DFT results

1. Ir (iridium), uniaxially strained by -0.8% along [110]: DFT-PBEsol volume 14 Å³/atom [measured: unstrained Ir (Fm-3m): volume 14.15 Å³/atom (diffraction)]
2. PtAu (P6₃/mmc): MACE-MPA-0 (machine-learned potential) volume 17 Å³/atom